Q: What does HSEsol give for LiAlGeSe4 (space group I-4)?
A: The net magnetic moment μ is 0.0 Bohr magnetons per atom.

Task: estimate the r²SCAN+rVV10 result for Rh2Si2Se (space group Pbcn).
Answer: volume per atom 16 A^3/atom

Task: estimate the G0W0@HSE06 result for Fe6GeO8 (space group R-3) (start: HSE06).
Answer: HSE06+G0W0 band gap 2.80 eV, minimum direct quasiparticle gap within a single spin channel (G_0W_0, HSE06 starting point) 2.88 eV, spin splitting of the conduction band edge (HSE06+G0W0) 0.09 eV and valence band edge spin splitting (HSE06+G0W0) 0.00 eV

Q: What does r²SCAN+rVV10 give for MoAgSbS (space group P6_3mc)?
A: The volume per atom is 21 A^3/atom.

Q: What does r²SCAN give for the (10-10) surface of Be7B2C3 (space group P63mc)?
A: The work function φ is 2.8 eV.

Task: estimate the r²SCAN result for SrTiInSi2 (space group Cmcm).
Answer: enthalpy of formation -0.3 eV atom⁻¹

Task: estimate the r²SCAN result for Ti2TaVN6 (space group P4mm).
Answer: calculated density 4.80 g/cm^3, formation energy ΔEcp relative to the most competing phases 169 meV per atom, cohesive energy 6.31 eV atom⁻¹ and electronic DOS g(EF) 0.01 per eV per atom

Q: What does HSE06 give for Ca2RuO5 (space group P2_12_12_1)?
A: The volume per atom is 12 A^3/atom.

Task: estimate the r²SCAN result for SrScO (space group P2/m).
Answer: net magnetic moment μ 0.1 Bohr magnetons per atom

Q: What does optB86b-vdW give for Ga2GeSi2Te3 (space group P-3m1)?
A: The net magnetic moment μ is 0.0 Bohr magnetons per atom.

Q: What does GW (G0W0@r²SCAN) give for CaB2O4 (space group P2_1/c) (start: r²SCAN)?
A: The calculated band gap is 10.0 eV.

Q: What does derived from G0W0@HSE06 give for Na2ZnOF2 (space group Cmc2_1)?
A: The G0W0 correction to the HSE06 band gap is 2.19 eV.

Task: estimate the r²SCAN result for Zr3Fe2CoSn3 (space group P-62m).
Answer: enthalpy of formation -0.3 eV atom⁻¹

Task: estimate the r²SCAN+U result for HfTi4V6O16 (space group R-3m).
Answer: enthalpy of formation -2.8 eV atom⁻¹

Q: What does r²SCAN+U give for Sn2MoO6 (space group Cc)?
A: The incompressibility is 218 GPa.

Q: What does r²SCAN give for Fe3GaN4 (space group I-42m)?
A: The enthalpy of formation is -0.2 eV atom⁻¹.

Task: estimate the r²SCAN result for BaMnAs (space group P4/nmm).
Answer: enthalpy of formation -0.9 eV atom⁻¹

Q: What does r²SCAN give for SrLaCuN2 (space group Cmcm)?
A: The net magnetic moment μ is 0.0 Bohr magnetons per atom.

Q: What does r²SCAN give for Ba4Mo2ReO12 (space group R-3m)?
A: The calculated density is 7.05 g/cm^3, the formation energy ΔEcp relative to the most competing phases is 21 meV per atom and the cohesive energy is 5.88 eV atom⁻¹.

Q: What does DD-RSH-CAM with spin-orbit coupling give for AuPS4 (space group P-1)?
A: The calculated band gap is 2.3 eV.

Task: estimate the r²SCAN+rVV10 result for NiScAlS4 (space group Cm).
Answer: calculated direct gap Eg^dir 1.40 eV

Q: What does r²SCAN give for BaPt5In2 (space group Amm2)?
A: The enthalpy of formation is -0.6 eV atom⁻¹.

Task: estimate the the RPA on formation and cohesion (on r²SCAN's orbitals) result for Sb2B9N9 (space group P321).
Answer: RPA formation energy -1.15 eV atom⁻¹ and RPA cohesive energy 6.09 eV atom⁻¹

Task: estimate the r²SCAN+rVV10 result for SrTaCu2As3 (space group Pnma).
Answer: calculated band gap 0.0 eV

Task: estimate the HSE06 result for Mo5S12 (space group P622).
Answer: calculated band gap 0.9 eV

Task: estimate the r²SCAN result for a (10-1)-oriented surface of Fe5Ta3O15 (space group C2/c).
Answer: γ_surf 0.9 J/m^2

Q: What does r²SCAN give for LiTa3N4 (space group Pnnm)?
A: The net magnetic moment μ is 0.0 Bohr magnetons per atom.

Task: estimate the r²SCAN+U result for CaFeO2 (space group C2/m).
Answer: calculated band gap 2.4 eV

Q: What does r²SCAN give for SrMoC (space group P-3m1)?
A: The calculated density is 5.63 g/cm^3, the formation energy ΔEcp relative to the most competing phases is 502 meV per atom, the cohesive energy is 4.63 eV atom⁻¹ and the electronic DOS g(EF) is 0.37 per eV per atom.

Q: What does r²SCAN+rVV10 give for Cd3O2(TeO3) (space group P-1)?
A: The calculated density is 7.06 g/cm^3, the formation energy ΔEcp relative to the most competing phases is 100 meV per atom and the cohesive energy is 3.52 eV atom⁻¹.

Task: estimate the r²SCAN result for KClO3 phase II.
Answer: enthalpy of formation -0.8 eV atom⁻¹
Experiment gives KClO3 (P21/m) a formation enthalpy of -397.73 kJ/mol (298.15 K).

Task: estimate the HSE06 result for NiAs-type MgTe.
Answer: calculated direct gap Eg^dir 2.82 eV and calculated energy gap including spin-orbit interaction 1.25 eV
In experiments on MgTe (F-43m), the band gap is 3.67 eV (2 K). In experiments on MgTe (phase not stated), the band gap is 3.6 eV.